According to DFT-PBE, a (112̄0)-oriented WZrC₂ surface (P6̄m2) (6.1 Å film) has a vacuum work function of 3.5 eV.
According to DFT (LDA), a two-dimensional crystal of AlTi₅I₂ (I4/mmm) (2 layers) has a vacuum work function of 3.9 eV.
At the DFT-PBE level, S substituting for N (site 4 of 4) in Pb3Hf3N8 (Imm2) (1 in 16) shows a calculated energy gap between occupied and unoccupied states of 0.000 eV.
At the DFT-r2SCAN level, silver (Ag) (R3̄m) shows a lattice constant a of 2.908 Å, a unit-cell edge length c of 21.32 Å, a ρ of 10.33 g/cc, an average nearest-neighbor distance of 2.902 Å and a minimum interatomic distance of 2.902 Å. In experiments on Ag (Fm-3m), the density is 10.5 g/cm³ (pure).
According to DFT (LDA), a (111)-oriented InPd₃ surface (Pm3̄m) (4.5 Å film) has a vacuum work function of 5.2 eV.
According to DFT-PBEsol, B substituting for C (site 2 of 2) in GeC3O8 (C2) (1 in 6) has a lattice constant a of 6.016 Å, a b lattice parameter of 5.982 Å, a unit-cell edge length c of 6.083 Å, an average nearest-neighbor distance at the 4-coordinate dopant site of 1.474 Å and a relative change in volume per atom of 2.732 %.
According to DFT-PBEsol, a (101)-oriented Hf₂Ge surface (I4/mcm) (4.1 Å film) has a calculated energy gap of 0.0 eV. Experimentally, bulk Hf2Ge (I4/mcm) has a band gap of 0 eV (metallic, no gap).
According to DFT-PBEsol, a (112̄0)-oriented WC-type niobium nitride surface (P6̄m2) (10.3 Å film) has a vacuum work function of 4.1 eV. Measurements on NbN (phase not stated) find a work function of 3.92 eV.
According to DFT-PBE, the (100) surface of NbAs (I41md) (6.9 Å film) has a vacuum work function of 4.7 eV.
According to DFT-PBE, Al₆In₃Zn (P1) (remark: doubtful: the cell and its end members may not have kept one structure) has a mixing energy relative to Zn₂Al₃ and In₂Al₃ in the C2/m structure of 2.420 meV atom⁻¹.
According to vdW-DF-cx, an Al_{Sn} center in SnGe₉ (R3m) (1 in 4) (remark: doubtful: it includes the strain energy of another functional's geometry) has a substitution energy E_sub of -0.2 eV.
According to r2SCAN+D3(BJ), a two-dimensional crystal of GeCrTe₃ (R3̄) (1 layer) has an ionization potential (IP) of 5.1 eV.
At the DFT-PBE level, Mg₄TeSSe₂ (I4̄2m) shows an atomic volume of 28 Å³/atom.
According to DFT-PBE, rutile-type magnesium fluoride has a lattice constant a of 4.690 Å and a unit-cell edge length c of 3.090 Å. Experiment gives it a = 4.62 Å (tP6).
At the DFT-PBEsol level, a neutral V_{Ti} center (site 1 of 2) in Ti₃NbO₈ (Cmmm) (24-atom cell, from the pure elements) shows a defect formation enthalpy ΔHf of 9.8 eV.
At the DFT-PBE level, a (112̄0)-oriented ZnMgO₂ surface (P3m1) (8.2 Å film) (remark: doubtful: it includes the strain energy of another functional's geometry) shows a surface energy per unit area of 1.3 J/m^2.